Simulation summary

Cr2O3(PO4) in P21 / Boltzmann equation in r2SCAN+U (remark: without scattering by spins) / r2SCAN+U Boltzmann-transport phonon thermal conductivity anisotropy factor (highest/lowest direction) at room temperature 1.89 / r2SCAN+U BTE phonon thermal conductivity κ_ph in the direction of poorest heat conduction at room temperature 1.95 W/m·K / κ_l,avg (300 K, phonon BTE, r2SCAN+U) 2.55 W/m·K / average κ_lat (r2SCAN+U, 300 K, grain size 50 nm) 1.8 W/m·K
RaSrCu₂O₄ in P4/mmm, No. 123 / r2SCAN+U (remark: without scattering by spins) / r2SCAN+U phonon thermal conductivity in the a direction at room temperature from Boltzmann transport theory 6.52 W/m·K / b-axis κ_L at room temperature from the phonon BTE with r2SCAN+U 6.52 W/m·K / lattice thermal conductivity along the c axis at room temperature (BTE, r2SCAN+U) 2.75 W/m·K / maximum directional κ_L at room temperature from the r2SCAN+U phonon Boltzmann transport equation 6.52 W/m·K / average lattice thermal conductivity of the isotopically pure crystal at room temperature (BTE, r2SCAN+U) 5.29 W/m·K
CrSbO₄ in Cmmm, No. 65 / r2SCAN+U, from the elastic constants / polycrystalline P-wave velocity V_P 7.91 km/s / S-wave velocity V_S of the polycrystalline aggregate 4.42 km/s / Debye characteristic temperature from elastic data 649 K
Sr₂InTaO₆ in I4/m, No. 87 / DFT-HSE06 / computed energy band gap 5.95 eV; vs expt.: Sr2InTaO6 (P21/c): band gap = 3.84 eV (powder, diffuse reflectance)
NiWO4 in P21/c / DFT-r2SCAN / average volume per atom 10.8 Å3/atom; vs expt.: NiWO4 (P2/c): volume = 10.65 Å³/atom (diffraction)
PtIn₆Ge₂O₉ in Fm-3m, No. 225 / r2SCAN+rVV10 / net magnetic moment μ 0.00 μ_B/atom
Mn2FeAl3 in P4/mmm, (103) surface / DFT-r2SCAN / vacuum work function 4.60 eV
Ag₂MoO₄ in Fd-3m, No. 227 / a photodiode's simulation (drift-diffusion, with HSE06's gap and AMSET on r2SCAN's bands) (remark: for evenly absorbed light, since the calculation absorbs none) / bandwidth (BW) as a photodiode 0.22 GHz / saturation current density J_sat 47.8 A/cm²
MnFe₄Ga in P3m1, No. 156 / DFT-r2SCAN / average volume per atom 12.0 Å3/atom
AsPO5 in P212121, (010) surface / r2SCAN+rVV10 / specific surface energy 0.93 J/m²
Sc₄C₃ in I-43d, No. 220 / Meep, on r2SCAN with the gap of HSE06 / extinction ratio of the wire grid at 248 nm 38.4 dB / transmittance of the wire-grid polariser at a wavelength of 248 nm 43 %
ZrGeTe₄ in Cmc2₁, No. 36 / perturbation theory (r2SCAN) / electronic contribution to the dielectric constant as entered in AMSET 13.5
SrZn2Sb2 in P-3m1 / vdW-DF-cx / computed energy band gap 0.00 eV; vs expt.: band gap = 0.27 eV (polycrystal, thermal gap from the Seebeck maximum)
2H-SnS2 in P-3m1 / strained cells' levels (r2SCAN, without spin-orbit coupling) / deformation potential constant for holes 3.3 eV
Hf₂SnP in P6₃/mmc, No. 194 / r2SCAN+rVV10 / average volume per atom 20.3 Å3/atom
Ca2Er3Te6 in C2/m / DFT-r2SCAN / Drude plasma frequency calculated with r2SCAN 2.68 eV / line resistivity at 8 nm linewidth and 300 K (square cross-section, r2SCAN) 79.2 μΩ cm / r2SCAN electron-phonon resistivity at 77 K in the Ziman approximation 6.95 μΩ cm / Drude momentum relaxation time at room temperature calculated with r²SCAN 19.4 fs / temperature coefficient of the phonon-limited resistivity at room temperature in r2SCAN 0.348 % per K / ρ_max/ρ_min over crystal directions in r2SCAN 1.24
Al2Se3 in Cc / DFT-HSE06 / computed smallest direct gap 2.92 eV; vs expt.: band gap = 3.1 eV
YNi₂Ge₃ in I4/mmm, No. 139 / DFT-r2SCAN / average volume per atom 16.3 Å3/atom
YCo₉Si₂ in I4₁/amd, No. 141 / DFT-r2SCAN / TD-DFT optical penetration depth δ_p at λ = 30.4 nm 17.8 nm / TD-DFT optical penetration depth δ_p at λ = 58.4 nm 9.7 nm / TD-DFT reflectivity R at λ = 30.4 nm 1.24 % / TD-DFT reflectivity R at λ = 58.4 nm 10.3 %
Cu₂MgSnTe₄ in I-42m, No. 121, temperature: 300, bands: hse06, doping: 19 / Boltzmann transport at a constant relaxation time (r2SCAN's bands fitted to HSE06's, with spin-orbit coupling) / thermopower at n = 10¹⁹ cm⁻³ and T = 300 K within the constant scattering time approximation -206 μV/K / conductivity effective mass m*_c for 10¹⁹ cm⁻³ n-type doping at room temperature 0.26 mₑ / complexity factor at room temperature under 10¹⁹ cm⁻³ electron doping 2.4 / maximum n-type power factor at room temperature (τ = 10 fs) 5.3 μW/(cm K²) / doping-optimised n-type power factor along the most favourable axis at room temperature for a 10 fs scattering time 5.9 μW/(cm K²) / best-to-worst-axis S²σ ratio at room temperature, at the electron concentration that maximises the best-axis S²σ 1.5
Sc₃Fe₇B₂ in R-3m, No. 166 / DFT-r2SCAN / shear modulus G 89 GPa / Young's modulus 222 GPa
As2Se3 in P21/c, temperature: 300 / HSE06+D3 / lattice part of the thermal conductivity parallel to c at room temperature (Boltzmann transport theory, HSE06 hybrid DFT) 3.48 W/m·K; vs expt.: As2Se3 (phase not stated): thermal conductivity = 1.4 W/(m K) (polycrystal, 300 K, approximate value)
Ga₄GeSb₂Te in I-42m, No. 121 / AMSET without the carriers' screening of phonons (r2SCAN's bands fitted to HSE06's, with spin-orbit coupling) / thermoelectric power from AMSET for 10¹⁹ holes/cm³ at 600 K 319 μV/K / polar optical phonon scattering rate of holes in the pure crystal at 600 K 19.9 per ps / POP share of the total hole scattering rate at 600 K (pure crystal) 80 % / best-to-worst-axis S²σ ratio at 600 K from AMSET, at the hole concentration that maximises the best-axis S²σ 1.1 / σ (p = 10¹⁹ cm⁻³, 600 K, AMSET) 216 S/cm
B2 LiHg / DFT-r2SCAN / bulk modulus K 36 GPa
beta-InSe in P63/mmc / strained cells' levels (r2SCAN, without spin-orbit coupling) / deformation potential constant E_1 for electrons 4.0 eV
BiInSe₃ in R3m, No. 160, temperature: 300, grain: 20, mass of: Bi, mass: 74.9 / Boltzmann equation in r2SCAN+rVV10, with Bi's mass set to 74.9 / orientation-averaged phonon thermal conductivity at room temperature from the Boltzmann transport equation using r²SCAN and a modified mass for one element 1.08 W/m·K / maximum directional κ_L at room temperature from the r2SCAN phonon Boltzmann transport equation with one element's mass modified 1.35 W/m·K / smallest principal component of the lattice thermal conductivity tensor at room temperature from the Boltzmann transport equation with r²SCAN and a modified mass for one element 0.54 W/m·K / ratio of κ_ph along the most conductive direction to that along the least conductive at room temperature with one element assigned a different mass (Boltzmann transport, r²SCAN meta-GGA) 2.49 / direction-averaged κ_L at room temperature without isotope scattering (r2SCAN phonon BTE, modified atomic mass for one element) 1.09 W/m·K / average phonon linewidth-to-frequency ratio at room temperature from the r2SCAN Boltzmann transport equation with the mass of one element modified 4.72 %
TiVO₃ in R-3, No. 148 / DFT-r2SCAN / theoretical density 4.74 g/cm3 / energy above the lowest-energy combination of other phases -29 meV per atom / cohesive energy 6.56 eV atom⁻¹
CaGeO₃ wollastonite / DFT-HSE06 / lattice thermal conductivity along the most conductive direction at room temperature from the Boltzmann transport equation with HSE06 3.12 W/m·K
SrAuGa in Imm2, No. 44 / DFT-r2SCAN / average volume per atom 23.8 Å3/atom
B1 InN / strained cells' stresses (r2SCAN) / longitudinal modulus C_L as entered in AMSET 332 GPa
Sr3P14 in P21/c, temperature: 600, bands: hse06, doping: 19 / Boltzmann transport with scattering in proportion to the density of states (r2SCAN's bands fitted to HSE06's, with spin-orbit coupling) / Seebeck coefficient at 600 K and an electron concentration of 10¹⁹ cm⁻³ (scattering rate proportional to the DOS) -462 μV/K / p-type Seebeck coefficient S (10¹⁹ cm⁻³, 600 K, DOS-proportional scattering) 513 μV/K
Ca3Pd2Ga2 in Pbcm, (111) surface / DFT-r2SCAN / vacuum work function 2.89 eV